Computed values

Calculations on Na₃Br₂Cl in Cmcm with PBEsol yield a formation energy from the elements of -1.71 eV/atom. Calculations on Cs₂KRbAu₄Se₄ in Imm2 (+1% uniaxial strain along [100]) with HSE06 yield a computed band gap of 2.61 eV. With PBEsol, we obtain for Pd3CuNi2In6 in R-3 (on the lattice of Pd3CuAu2In6) a near-Fermi-level density of states (DOS, window half-width ≈ 0.4 eV) of 0.457 states/eV per atom. Calculations on Ti₂W₂C₃ in C2/m with HSE06 yield a near-Fermi-level density of states (DOS, window half-width ≈ 0.2 eV) of 0.263 states/eV per atom. Calculations on LaYCu₂Ga₂ in P3̄m1 with vdW-DF2 yield a formation energy from the elements of -0.48 eV/atom. Calculations on beryllium sulphate in I4̄ with r2SCAN yield a cell volume per atom of 11.6 Å³/atom. When it is measured, the volume is 11.59 Å³/atom (diffraction). Calculations on Ag4In3GaO8 in P-3m1 with PBEsol yield a cell volume per atom of 13.9 Å³/atom. Calculations on GaAl₂InAs₂PSb in Pm with PET-OMat-S (machine-learned potential) yield a G_H of 33.05 GPa, a Young's modulus (Voigt–Reuss–Hill average) of 82.95 GPa, a highest Γ-point phonon frequency of the simulation cell of 391.5 cm^-1, a mixing energy relative to GaAl₃As₂PSb and GaIn₃As₂PSb in the Pm structure of 1.501 meV atom⁻¹, a polycrystalline Poisson's ratio ν (Hill average) of 0.255 and a calculated Vickers hardness (empirical relation) of 4.990 GPa.